Simulation summary

compound  space group  case  method  remark  result  observed
theta-Ni2Si  P63/mmc  -  PET-OMat-S (machine-learned potential)  -  V/N 10.9 Å3/atom  volume = 10.22 Å³/atom (diffraction)
orthorhombic Pb2ZrGeO6  Amm2  -3.6% biaxial strain in the (100) plane, other dimensions held  DFT-PBEsol  -  ΔE vs. the undeformed cell 26.38 meV/atom; mean in-plane stress σ∥ (positive = tensile) -9.056 GPa  -
Cu4Zn4AsP3  P-43m  -3% biaxial strain in the (001) plane  DFT-PBE  doubtful  ΔE vs. the undeformed cell 8.536 meV/atom  -
Ga3PAs2  Cm  +1% uniaxial strain along [010]  MACE-MPA-0 (machine-learned potential)  -  ΔE vs. the undeformed cell 0.718 meV/atom; σ_uniaxial (tensile > 0) 1.009 GPa  -
hexagonal RuCu3  P-6m2  -  MACE-MPA-0 (machine-learned potential)  without LO-TO splitting  maximum zone-center phonon frequency (no LO-TO splitting) 224 cm-1  -
orthorhombic VMo3  Cmmm  -  DFT-PBEsol  -  cell length a 3.095 Å; cell length b 4.415 Å; c 8.637 Å; density 9.531 g cm⁻³; average nearest-neighbor distance ⟨dNN⟩ 2.629 Å  -
cubic Mn3Si (trimanganese silicide)  Pm-3m  on the lattice of Ni3Si  DFT-PBE  -  net magnetization 1.18 μ_B/atom  -
B-tantalum pentoxide  -  -  PBE0@PBE  -  computed smallest direct gap 5.918 eV  Ta2O5 (Amm2): band gap = 4.0 eV (powder, diffuse reflectance)
monoclinic AgP2 (silver diphosphide)  P21/c  +4.5% shear strain between [001] and [010]  LAK  -  computed electronic band gap 1.02 eV  -
monoclinic ScInGaN3  C2/m  -  PET-OMat-S (machine-learned potential)  without LO-TO splitting  maximum zone-center phonon frequency (no LO-TO splitting) 626 cm-1  -
tetragonal Zn4ZrP2Bi2  P4/mmm  -  DFT (LDA)  -  electronic density of states near the Fermi level (within about 0.2 eV) 0.281 states/eV per atom  -
orthorhombic Ag2HOI  Pnma  -  DFT (r2SCAN)  -  electron band mass 0.35 m₀  -
monoclinic Au3In2Sn3  Pm  -1.2% biaxial strain in the (010) plane  DFT-PBE  doubtful  electronic density of states near the Fermi level (within about 0.2 eV) 0.448 states/eV per atom  -
monoclinic In4GaAlP6  Cm  -  DFT-PBEsol  -  cell length a 17.69 Å; cell length b 4.049 Å; c 8.098 Å; density 4.364 g cm⁻³; average nearest-neighbor distance ⟨dNN⟩ 2.458 Å; β angle of the conventional unit cell 103.2 deg  -
tetragonal ordered W0.5Mo0.5O3  P4/mmm  at 2.5 GPa  DFT (r2SCAN)  -  cell length a 3.788 Å; c 7.576 Å; density 5.739 g cm⁻³; average nearest-neighbor distance ⟨dNN⟩ 1.892 Å  -
rhombohedral ordered SnSi1.5Ge0.5C2  R3m  -  DFT (LDA)  -  V/N 14.4 Å3/atom  -
tetragonal KYTi2O6  I-42m  on the lattice of KYSn2O6  DFT-PBEsol  -  computed electronic band gap 1.81 eV  -
trigonal Nb2GeO6  P-3m1  -  SevenNet-0 (machine-learned potential)  without LO-TO splitting  maximum zone-center phonon frequency (no LO-TO splitting) 660 cm-1  -
tetragonal ordered Hf0.5Ti0.5Ge0.5Si0.5O4  I-4m2  at 10 GPa  DFT-PBEsol  -  cell length a 6.365 Å; c 6.117 Å; density 6.098 g cm⁻³; average nearest-neighbor distance ⟨dNN⟩ 1.754 Å  -
tetragonal CdSnO2  P4/nmm  -  DFT (LDA)  -  V/N 14.9 Å3/atom  -
trigonal Sn4CuAu3  P-3m1  +2% biaxial strain in the (0001) plane  DFT-PBE  -  cell length a 4.446 Å; c 10.87 Å; density 10.07 g cm⁻³; average nearest-neighbor distance ⟨dNN⟩ 2.771 Å; min. Sn–1NN distance 2.839 Å; maximum first-shell Sn–neighbour separation r_max 2.941 Å  -
trigonal ordered ZrS0.5Se1.5  P-3m1  P-3m1 order with 12% unlike pairs  PET-OMat-S (machine-learned potential)  doubtful: it includes the strain energy of another functional's geometry  relative energy vs. P3m1 ordering -0.562 meV/atom  -
orthorhombic W2CoAg  Pmmm  -  DFT-PBEsol  -  net magnetization 0.12 μ_B/atom  -
cubic InMo3  Fm-3m  -  DFT (LDA)  doubtful: it includes the strain energy of another functional's geometry  E_f 0.37 eV per atom  -
cubic AlRuO3  Pm-3m  -  DFT-PBE  not the ground state; doubtful  electronic density of states near the Fermi level (within about 0.2 eV) 0.516 states/eV per atom; elastic constant C12 97.26 GPa; elastic constant C44 67.23 GPa; maximum local spin moment 3.541 μB; ν (Hill average) 0.293; polycrystalline longitudinal elastic wave velocity vl 6.850 km/s  -
orthorhombic LaSbO4 (lanthanum orthoantimonate)  Cmc21  -  DFT-PBE  -  density 6.392 g cm⁻³; average nearest-neighbor distance ⟨dNN⟩ 2.061 Å; cell length a 4.003 Å; cell length b 14.92 Å; c 5.648 Å; ⟨d⟩ from the Sb site to its 6 NNs 2.010 Å  -
rhombohedral SrZr3O6  R32  at 5 GPa  DFT-PBEsol  -  cell length a 5.885 Å; c 12.63 Å; density 6.014 g cm⁻³; average nearest-neighbor distance ⟨dNN⟩ 2.091 Å; min. O–1NN distance 2.031 Å; maximum first-shell O–neighbour separation r_max 2.226 Å  -
orthorhombic WMoRuB2  Cmmm  -  DFT-PBEsol  -  electronic density of states near the Fermi level (within about 0.2 eV) 0.731 states/eV per atom  -
rhombohedral CaNb2O6 (calcium metaniobate)  R3  -  DFT (r2SCAN)  -  computed smallest direct gap 3.637 eV  -
orthorhombic ordered Hf0.5Ti0.5Si0.5Ge0.5  Pmm2  at 6 GPa  MACE-MPA-0 (machine-learned potential)  -  V/N 16.2 Å3/atom  -
Ga4PAs3  Fmm2  -  DFT-PBE  -  relative energy vs. Pmm2 ordering -0.793 meV/atom  -
hexagonal TiGe  P63/mmc  -  MACE-MPA-0 (machine-learned potential)  -  lowest optical-branch frequency at the BZ center (negative for an imaginary mode) 85.05 cm-1  -